Computed values

We ran MACE-MPA-0 (machine-learned potential) on SmMgPO (No. 166) (remark: without LO-TO splitting) and found that its maximum zone-center phonon frequency (no LO-TO splitting) is 452 cm^-1.
We ran DFT (LDA) on ZnHg4Se2Te3 (No. 119) (remark: without LO-TO splitting) and found that its maximum zone-center phonon frequency (no LO-TO splitting) is 206 cm^-1.
We ran DFT-PBEsol on 21H-SiC (No. 156) (-1.5% biaxial strain in the (0001) plane) (remark: without LO-TO splitting) and found that its maximum zone-center phonon frequency (no LO-TO splitting) is 967 cm^-1. In the lab, unstrained SiC (3C (zinc blende), F-43m) shows a highest zone-centre phonon of 797.5 cm⁻¹ (292 K, FTIR reflectance).
We ran SG4 on CrCu2 (No. 139) (remark: not the ground state; doubtful; without LO-TO splitting) and found that its maximum zone-center phonon frequency (no LO-TO splitting) is 273 cm^-1.
We ran rVV10 on GaB5N4P2 (No. 187) (remark: without LO-TO splitting) and found that its maximum zone-center phonon frequency (no LO-TO splitting) is 1196 cm^-1.
We ran DFT (r2SCAN) on Al4Pb (P-3m1) (remark: without LO-TO splitting) and found that its maximum zone-center phonon frequency (no LO-TO splitting) is 327 cm^-1.
We ran DFT-PBEsol on RhPt3 (Pm-3m) (remark: without LO-TO splitting) and found that its maximum zone-center phonon frequency (no LO-TO splitting) is 210 cm^-1.
When In3BAs2Sb2 (No. 25) is calculated with PET-MAD-S 1.6 (machine-learned potential) (remark: without LO-TO splitting), the maximum zone-center phonon frequency (no LO-TO splitting) is 485 cm^-1.